Computed values

GGA-PBEsol run on orthorhombic BaSrBi (space group #44), (010)-oriented surface, thickness t = 8.0 Å finished: work function φ = 2.77 eV
LDA run on graphite (carbon) (space group #194), two-dimensional crystal, 4-layer stack finished: work function φ = 4.53 eV [lab value: C (graphene monolayer, P63/mmc): work function 4.4 eV (monolayer, UPS)]
LDA run on rock-salt TiN (space group Fm-3m), (110) surface, 5.9 Å film finished: work function φ = 3.61 eV [lab value: TiN (Fm-3m): work function 4.7 eV]
GGA-PBEsol run on BiSbSeTe₂, neutral Te on the Sb site in a sheet, 20-atom host supercell (remark: doubtful) finished: work function φ = 4.52 eV
PW91 run on rock-salt NbC (space group Fm-3m), (001) surface, 11.2 Å film finished: work function φ = 3.72 eV [lab value: NbC (Fm-3m): work function 4.02 eV (298 K)]
LDA run on ZrTi3N4 (space group C2/m), (010) surface, 4.6 Å film finished: work function φ = 3.57 eV
GGA-PBEsol run on tetragonal indium bismuthide (space group #129), (100)-oriented surface, thickness t = 14.9 Å finished: work function φ = 4.06 eV
GGA-PBEsol run on tetragonal Co₂HfSi₂ (space group #139), (100)-oriented surface, thickness t = 5.5 Å finished: work function φ = 4.64 eV
PBE+D3 run on delta′-LiAl₃, (111)-oriented surface, thickness t = 11.6 Å finished: work function φ = 4.17 eV
r²SCAN run on vanadium dioxide(B) (space group #12), (001)-oriented surface, thickness t = 18.5 Å finished: work function φ = 5.05 eV [lab value: VO2 (P21/c): work function 4.81 eV]
GGA-PBE run on MnP, (100) film, about 8 Å thick finished: work function φ = 4.91 eV
GGA-PBEsol run on D022 VAl3 (space group I4/mmm), (100) surface, 5.6 Å film finished: work function φ = 4.48 eV
GGA-PBE run on orthorhombic CoNiSi₂ (space group #26), (010)-oriented surface, thickness t = 11.7 Å finished: work function φ = 4.18 eV
GGA-PBEsol run on FeCoTe₂, two-dimensional crystal, with +0.75% equibiaxial strain applied in the sheet plane (remark: doubtful) finished: work function φ = 3.99 eV
PBE+D3(BJ) run on tetragonal Ga₂SbAs (space group #99), two-dimensional crystal, layer number N = 1 (remark: doubtful) finished: work function φ = 4.66 eV
GGA-PBEsol run on Ca2Cu (space group Pnma), (010) surface, 8.3 Å film finished: work function φ = 2.99 eV
GGA-PBEsol run on HfSnS2Se2, Cl substituting for S in a sheet, 8.33% Cl (remark: doubtful) finished: work function φ = 5.73 eV
GGA-PBE run on monoclinic Ir₄ZnAlB₄ (space group #12), (110)-oriented surface, thickness t = 8.5 Å finished: work function φ = 4.35 eV
GGA-PBEsol run on hcp copper (space group #194), (0001)-oriented surface, thickness t = 4.1 Å finished: work function φ = 4.88 eV [lab value: Cu (Fm-3m): work function 4.7 eV (approximate value, photoelectric)]
r²SCAN run on NiSi2 (space group Fm-3m), (111) surface, 15.7 Å film finished: work function φ = 4.70 eV [lab value: NiSi2 (Fm-3m): work function 5.03 eV]
WC run on Nb2AsP (space group Imm2), (010) surface, 5.1 Å film finished: work function φ = 4.22 eV
r²SCAN run on orthorhombic TiTaSi₄ (space group #22), (110)-oriented surface, thickness t = 6.2 Å finished: work function φ = 4.23 eV
GGA-PBE run on ScNbSi2 (space group Pmc21), (010) surface, 15.6 Å film finished: work function φ = 3.72 eV
GGA-PBE run on orthorhombic TaNbAsP (space group #44), (010)-oriented surface, thickness t = 5.1 Å finished: work function φ = 4.43 eV
r²SCAN run on hexagonal TaWN₂ (space group #187), (112̄0)-oriented surface, thickness t = 5.8 Å finished: work function φ = 4.61 eV
r²SCAN run on tetragonal LaRhSi₃ (space group #107), (100)-oriented surface, thickness t = 4.2 Å finished: work function φ = 4.11 eV
GGA-PBEsol run on monoclinic Zr₅CN₄ (space group #12), (100)-oriented surface, thickness t = 18.7 Å finished: work function φ = 3.71 eV
GGA-PBE run on orthorhombic NbPt₂Al₃ (space group #26), (110)-oriented surface, thickness t = 11.2 Å finished: work function φ = 4.48 eV
PBE+D3(BJ) run on poitevinite (H₂CuSO₅), two-dimensional crystal, 2-layer stack (remark: doubtful) finished: work function φ = 6.59 eV
rVV10 run on monoclinic PdTaNbSe₆ (space group #8), two-dimensional crystal, 2-layer stack finished: work function φ = 5.27 eV
GGA-PBE run on rhombohedral Bi (space group R-3m), (11-20) surface, 11.5 Å film finished: work function φ = 4.23 eV [lab value: Bi (A7, R-3m): work function 4.36 eV (photoelectric)]
GGA-PBEsol run on C54 titanium disilicide, (001)-oriented surface, thickness t = 10.6 Å finished: work function φ = 3.75 eV [lab value: TiSi2 (Fddd): work function 4 eV]